Computed values

compound & space group & system & experiment & method & remark & result \\
\hline
MnFeGaO4 & Imma & - & - & Boltzmann equation in r2SCAN+U & without scattering by spins & ratio of the best direction's lattice thermal conductivity to the worst's at 300 K by the Boltzmann equation in r2SCAN+U 1.05; lattice thermal conductivity in its worst direction at 300 K by the Boltzmann equation in r2SCAN+U 15.41 W/(m K); mean lattice thermal conductivity in r2SCAN+U at 300 K 15.64 W/(m K) \\
InCr(BO3)2 & R-3 & - & - & Meep, on r2SCAN+U+rVV10 with the gap of HSE06 & - & wire-grid extinction ratio at 248 nm 0.4 dB; wire-grid transmittance at 248 nm 99 % \\
HfSiO4 (hafnium silicate) & I4_1/amd & temperature: 300, grain: 1 & thermal conductivity = 13.3 W/(m K) (polycrystal, 97.6% dense, 303 K, laser flash and hot disk) & Boltzmann equation in r2SCAN & - & mean lattice thermal conductivity at 300 K by the Boltzmann equation in r2SCAN 20.25 W/(m K); lattice thermal conductivity in its worst direction at 300 K by the Boltzmann equation in r2SCAN 19.30 W/(m K); ratio of the best direction's lattice thermal conductivity to the worst's at 300 K by the Boltzmann equation in r2SCAN 1.15; mean width of the phonons, as a share of their frequency, at 300 K by the Boltzmann equation in r2SCAN 1.00 %; share of the lattice thermal conductivity that is tunnelling between modes at 300 K by the Boltzmann equation in r2SCAN 1.60 %; mean lattice thermal conductivity in grains of 1 nm at 300 K by the Boltzmann equation in r2SCAN 1.35 W/(m K) \\
Y3GeN2 & P6_3/mmc & - & - & G0W0@r2SCAN & - & lifetime of electrons at 2 eV by G0W0 6.3 fs; inelastic mean free path of electrons at 2 eV by G0W0 2.7 nm; inelastic mean free path of electrons at 5 eV by G0W0 0.8 nm; lifetime of holes at 2 eV by G0W0 9.7 fs; inelastic mean free path of holes at 2 eV by G0W0 2.47 nm \\
AlSe (aluminum monoselenide) & R3m & - & - & HSE06 & - & computed band gap 2.41 eV \\
BaZrN2 & P4/nmm & - & - & a thermal average over PBEsol's bands (fitted to HSE06's) & - & electrons' conductivity mass on HSE06's bands 0.303 mₑ \\
ZrRhCu & Cmcm & wavelength: 633, thickness: 10 & - & PBEsol & - & yellowness b* 0.0; chroma C* 1; share of sunlight that a flat surface absorbs 41 %; transmittance of daylight through a film 10 nm thick 21 %; width of the hyperbolic range of photon energy 0.00 eV; contrast of the reflectance between polarisations at 633 nm 11 points \\
K3V3O8 & P-3m1 & - & - & r2SCAN & - & density 3.27 g/cm³; energy above competing phases -15 meV/atom; cohesive energy 5.36 eV/atom \\
monoclinic copper germanium sulfide & Cc & - & - & r2SCAN & - & volume 18.3 Å³ per atom \\
W7Mo & R-3m & - & - & r2SCAN, with independent particles & - & film's extinction coefficient k at 193 nm 3.63; film's refractive index n at 193 nm 1.40; thickness for an optical density of 3 at 193 nm 29 nm \\
scrutinyite (lead dioxide) & - & - & - & G0W0@HSE06 with spin-orbit coupling & - & inversion energy by G0W0 (negative if inverted) 0.38 eV; margin of the class by G0W0 0.38 eV \\
GaS (gallium(II) sulfide) & R3m & - & GaS (P63/mmc): smallest direct gap = 2.8 eV (298 K, approximate one-photon absorption edge) & HSE06 & - & computed least direct gap 2.74 eV \\
CuGa2AsTe2 & I-4m2 & - & - & HSE06 & - & lattice thermal conductivity in its best direction at 300 K by the Boltzmann equation in HSE06 13.77 W/(m K) \\
Sc2TiO5 & Pnma & - & - & DD-r2SCANH & - & computed band gap 5.48 eV \\
SrV4O9 & P4/n & - & - & r2SCAN+U & - & bulk modulus 55 GPa \\
Zr5Al3N & P6_3/mcm & - & - & r2SCAN & - & mean ε2 of the transitions between bands from 800 to 2500 nm 33.2; mean absorption of a small sphere in water from 700 to 1350 nm 4.7 μm² per μm³; mean absorption of a small sphere in water from 400 to 700 nm 16.4 μm² per μm³ \\